First-principles data

Crystal	Space group	Case	Theory	Result	experimental value
AlRuY₂	Fm3̄m	-	r²SCAN	density 5.90 g/cm3; formation energy ΔE_cp relative to the most competing phases 146 meV/atom; energy of cohesion 4.90 eV atom⁻¹; density of states at the Fermi energy 0.51 per eV per atom	-
ordered LuSb₀.₂₅As₀.₇₅	R3̄m	-	r2SCAN+rVV10	V/N 23.9 Å3/atom	-
Zn₃LaBa	Cmcm	-	a learned potential, on slabs that it relaxed and DFT didn't	Wulff-averaged surface energy from slabs optimized by a machine learning interatomic potential without DFT relaxation 0.56 J m⁻²; area fraction of the dominant facet family in the Wulff shape (MLIP-relaxed slabs, no DFT relaxation) 50 %; equilibrium crystal shape (ECS) flatness (slabs relaxed by ML potential, not DFT) 2.14; Wulff shape elongation (MLIP-relaxed slabs, no DFT relaxation) 1.17; Wulff shape sphericity (MLIP-relaxed slabs, no DFT relaxation) 0.82	-
Al₂BeSiN₄	I4̄	-	HSE06	calculated band gap 4.69 eV	-
monoclinic WMgO₄	-	ion: O, by: vacancy, directions: 1	r2SCAN (on a learned potential's structures, which DFT didn't relax again where its forces were small, with any size correction from that potential's own relaxations)	O vacancy migration barrier along the lowest-energy path 1.08 eV	-
Mn2FeSbO6	P21/c	-	r2SCAN+U	incompressibility 186 GPa	-
Al₃Co₄Y₄Lu	Pmc2₁	-	r²SCAN	V/N 19.4 Å3/atom	-
CsPrRu4SiAs3	P4mm	-	r²SCAN	area-weighted mean surface energy from the Wulff construction 0.69 J m⁻²; dominant facet family's share of the equilibrium crystal shape (ECS) area 64 %; flatness of the equilibrium crystal shape 3.92; particle elongation (Gibbs–Wulff construction) 1; equilibrium morphology sphericity 0.69; formation energy of a 5-nanometer particle -0.557 eV atom⁻¹	-
Bi2CdO4	R-3m	-	r2SCAN+rVV10	V/N 17.8 Å3/atom	Bi2CdO4 (I41/amd): volume 17.49 Å³/atom (293 K, diffraction)
ordered In₀.₂Ga₀.₈Sb (120)	I4̄	-	r²SCAN	specific surface energy 0.53 J m⁻²	-
double perovskite MgCa₂TeO₆	-	-	HSE06	calculated smallest valence-to-conduction band separation at the same k-point 5.45 eV; density 4.67 g/cm3; formation energy ΔE_cp relative to the most competing phases -6 meV/atom	-
Pb2Hf3O8	C2/m	-	r²SCAN	V/N 15.9 Å3/atom	-
Pt3Te8	P-3m1	-	r²SCAN	V/N 27.0 Å3/atom	-
MnNb₁₁Si₂₄	C222	-	PBEsol	ΔE_f -0.62 eV atom⁻¹	-
BiRu₂Fe	Fm3̄m	-	r²SCAN	ΔE_f 0.30 eV atom⁻¹	-
Hf₅BeBa₂₄O₃₆ (101̄)	P1̄	-	r²SCAN	specific surface energy 0.65 J m⁻²	-